With r2SCAN, we obtain for Y2Au3Al6 (space group P-62m) a n(Y 4d) per atom summed over filled states of 2.0, a barycentre of the filled part of the Y 4d band referenced to the Fermi energy of -2.38 eV, a n(Au 5d) per atom summed over filled states of 9.5, a barycentre of the filled part of the Au 5d band referenced to the Fermi energy of -5.80 eV, a n(Al 3p) per atom summed over filled states of 2.3 and a barycentre of the filled part of the Al 3p band referenced to the Fermi energy of -3.35 eV.
Calculations on NiBiNaO4 (space group Imma) with r²SCAN+U yield a magnetization M of 0.00 μ_B/atom.
With r2SCAN, we obtain for Zr5CuGe3 (space group P63/mcm) a minimum zirconium–copper bond distance d_min of 2.67 Å, a minimum zirconium–germanium bond distance d_min of 2.81 Å and a closest Zr–Zr contact distance of 2.84 Å.
Calculations on RhLaSr2O6 (space group P2_1/c) with HSE06 yield a theoretical direct gap Eg^dir of 1.30 eV.
Calculations on BaCa4Te5 (space group C2/m) with HSE06 yield a theoretical direct gap Eg^dir of 2.78 eV, a theoretical electronic band gap Eg with SOC included of 1.92 eV and a theoretical SOC-corrected minimum direct gap of 2.52 eV.
With r2SCAN, we obtain for Zn4Si2O9H2 (space group Cm) an electric field gradient Vzz at Si of 1.39 ×10²¹ V/m² and an EFG asymmetry parameter η at the Si site of 0.25.
With r2SCAN, we obtain for InIr2RhB (space group P4/mmm) a C11 of 472 GPa, a C12 of 143 GPa, a C13 of 134 GPa, a C33 of 416 GPa, a C44 of 71.9 GPa and a C66 of 94.1 GPa.
Calculations on C20H19F (space group P-1) with r²SCAN+rVV10 yield an effective hole mass 18° away from the [101] direction of 4.5 m_0, a hole effective mass mh* at 18° from [010] of 18 m_0 and an effective hole mass 23° away from the [1−1−1] direction of 37 m_0.
With r²SCAN+rVV10, we obtain for RbKNaBr3 (space group P21/m) a mh* (∥ a) of 0.56 m_0.
With r2SCAN, we obtain for Zn5YCa4 (space group P4/mmm) a spectral width of the hyperbolic regime of 0.00 eV and an average imaginary part of the interband relative permittivity (800–2500 nm) of 18.
Calculations on Al4AuScGe2 (space group R-3m) with r2SCAN yield a density of states at the Fermi level of 0.21 per eV per atom.
Calculations on MnB2H8 (space group P-4n2) with r2SCAN yield a minimum boron–hydrogen bond distance d_min of 1.22 Å and a minimum manganese–hydrogen bond distance d_min of 2.05 Å.
With HSE06, we obtain for fibrous red P a theoretical direct gap Eg^dir of 2.40 eV and a theoretical electronic band gap Eg with SOC included of 2.34 eV. Measurements on P (black phosphorus (orthorhombic), Cmce) find a band gap of 0.33 eV (4.4 K, scanning tunneling spectroscopy). Measurements on P (orthorhombic black phosphorus (A17), Cmce) find a band gap of 0.35 eV.
Calculations on GaS (space group Pnnm) with r2SCAN yield a mh* (∥ a) of 0.50 m_0, a b-axis hole effective mass of 0.68 m_0 and a hole eff. mass (c direction) of 1.8 m_0.
Calculations on ScNiPdAl (space group F-43m) with r2SCAN yield a density of states at the Fermi level of 0.51 per eV per atom.
With r²SCAN+U, we obtain for Sn2MnO6 (space group P4_2/mnm) a magnetization M of 0.33 μ_B/atom.
With r2SCAN, we obtain for Cu2Zr2Sc (space group P4/mbm) a formation energy per atom of -0.11 eV atom⁻¹.
Calculations on Zn3CaK4F12 (space group Im-3m) with r2SCAN yield a mean atomic volume of 14.2 Å³ per atom.
With r2SCAN, we obtain for AlTi (space group Pnma) a n(Ti 3d) per atom summed over filled states of 3.0, a barycentre of the filled part of the Ti 3d band referenced to the Fermi energy of -1.37 eV, a n(Al 3p) per atom summed over filled states of 2.4 and a barycentre of the filled part of the Al 3p band referenced to the Fermi energy of -2.93 eV.
With r²SCAN+U, we obtain for NpNaGeO5 (space group C2/c) a magnetization M of 0.00 μ_B/atom.
With r2SCAN, we obtain for SnAlBa (space group P6_3/mmc) a shear elastic modulus of 29.9 GPa, an E of 71.9 GPa, a transverse contraction ratio of 0.20, a ρ of 4.81 g cm⁻³, a bulk modulus of 38.3 GPa and a universal anisotropy index A^U of 0.35.
With r²SCAN + spin-orbit coupling, we obtain for Y2Rb2TeSe3 (space group P3m1) a r2SCAN gap with SOC of 1.37 eV.
With r2SCAN, we obtain for Zr3Sb5 (space group P-4n2) a theoretical electronic band gap Eg with SOC included of 0.00 eV.
With r²SCAN+U, we obtain for Mn3NiO8 (space group R-3m) a formation energy per atom of -1.49 eV atom⁻¹.
Calculations on Au5Cu6Ni (space group Cmmm) with r2SCAN yield a theoretical electronic band gap Eg with SOC included of 0.00 eV.
Calculations on AlZn2Cu8 (space group C2/m) with r2SCAN yield a partial DOS of Cu 3d states at EF per eV and Cu atom of 0.084, a partial DOS of Zn 3d states at EF per eV and Zn atom of 0.008 and a partial DOS of Al 3p states at EF per eV and Al atom of 0.44.
Calculations on Zn2AgLa (space group F-43m) with r2SCAN yield a dip position in the reflection spectrum of 410 nm and a reflectance R(λ_dip) of 42 %.
Calculations on MgIBr (space group C2/m) with r²SCAN+rVV10 shifted to the HSE06 gap yield an energy at which direct absorption first reaches 1 per micrometre of 4.91 eV, a theoretical onset–gap separation (E_onset − E_gap) of 0.21 eV, an energy at which direct absorption first reaches 10 per micrometre of 5.57 eV, a direct absorption coefficient at 589 nm of 0.00 per μm and an ideal solar conversion efficiency of a 0.5 micron thick PV cell without phonon-assisted absorption of 0.0 %.
Calculations on ZnIrGe2 (space group Cmcm) with r2SCAN yield a C44 of 49.5 GPa, a C55 of 95.4 GPa and a C66 of 37.8 GPa.
Calculations on Sn3RhY (space group I4mm) with r2SCAN yield a L* value of 81, a CIELAB a* of 0.00, a CIE 1976 b* coordinate of 2 and a CIELAB chroma C* of 2.
With r²SCAN+rVV10, we obtain for Sn6Sb2AsTe3 (space group C2/m) a density of states at the Fermi level of 0.55 per eV per atom.
Calculations on GaPt2Mg6 (space group Immm) with r2SCAN yield an unscreened plasma frequency of 4.19 eV, a root-mean-square Fermi velocity of 5.75 ×10⁵ m/s, a λ × ρ0 of 17.4 ×10⁻¹⁶ Ω m², a plasma frequency along the direction where it is lowest of 3.68 eV, a max. plasma freq. of 4.67 eV and a product of resistivity and electron mean free path along the most favourable axis of 14.3 ×10⁻¹⁶ Ω m².